Computed values

Compound  Space group  System  Functional  Result  experiment
Zn$_5$S$_3$Se$_2$  R3m  +1.2% [1$\bar{1}$00] uniaxial strain  DFT-LDA  unit-cell edge length a 3.855 angstrom; length of lattice vector c 46.89 angstrom; density ρ 4.837 g/cm^3; average nearest-neighbour interatomic distance 2.329 angstrom; d$_{min}$(Se–first shell) 2.382 angstrom; maximum distance from Se to its first-shell neighbors 2.416 angstrom  -
ScLuO$_3$  R$\bar{3}$c  -  MACE-MPA-0 (machine-learned potential)  frequency of the lowest Γ-point optical mode (negative values denote imaginary frequencies) -238.2 cm⁻¹  -
Ti2GaAl  Cmmm  -  MACE-MPA-0 (machine-learned potential)  E$_{form}$ -0.45 eV/atom  -
TiTaCo2  Pmm2  -  DFT (PBEsol)  theoretical energy gap 0.00 eV  -
magnesium hafnate  Pnma  -  MACE-MPA-0 (machine-learned potential)  V/N 11.5 Å^3/atom  -
BeCdHgSe$_3$  P3m1  -  r2SCAN meta-GGA  Debye characteristic temperature from elastic data 191.1 K  -
Si$_2$GeO$_6$  C222  under biaxial strain of +1% in the (010) plane  r2SCAN meta-GGA  V/N 14.6 Å^3/atom  -
CdZn$_3$O$_4$  Amm2  -  GW (G₀W₀@PBE)  theoretical energy gap 1.08 eV  CdZn3O4 (alloy, P63mc): band gap 2.46 eV (film, near-band-edge luminescence)